## PbSnGe$_{2}$Se$_{4}$ (space group P4/mmm)
r2SCAN results
theoretical band gap: 0.0 eV

## K2NiF4-type cesium tetrachlorocadmate
GLLB-SC results
theoretical band gap: 5.3 eV
experiment: Cs2CdCl4 (Ruddlesden-Popper n=1, I4/mmm): optical gap = 4.91 eV (nanostructure, 11 nm, diffuse reflectance UV-vis)

## MoAl$_{7}$ (space group Pm$\bar{3}$)
r2SCAN results
density of states within about 0.4 eV of the Fermi level: 0.289 states/eV per atom

## SiSn (space group R-3m), Al substituting for Sn, 7.14% Al
LDA results
density of states within about 0.4 eV of the Fermi level: 0.232 states/eV per atom

## Ti$_{2}$Pb$_{4}$Sb$_{2}$O$_{13}$ (space group Imm2), neutral Sb vacancy, periodic cell with 42 atoms
HSE06 results
theoretical widest gap near the Fermi level: 0.677 eV
theoretical gap between filled and empty levels: 0.392 eV
net spin moment of the cell: 1 μB
largest spin moment on one atom: 0.616 μB

## zinc blende aluminum phosphide (space group F$\bar{4}$3m)
r2SCAN results
theoretical widest gap near the Fermi level: 1.927 eV
theoretical gap between filled and empty levels: 1.927 eV
experiment: band gap = 2.5 eV (sphalerite, 298 K)

## CuAl$_{2}$ (001) surface (space group P2/m), film 6.6 angstroms in thickness
PBEsol results
mean distance to the nearest neighbour: 2.629 Å
distance between the film's outermost nuclei: 4.649 Å
shortest distance between two atoms: 2.558 Å

## ordered Hf$_{0.75}$Zr$_{0.25}$N (space group Imm2)
LDA results
formation energy: -2.2 eV per atom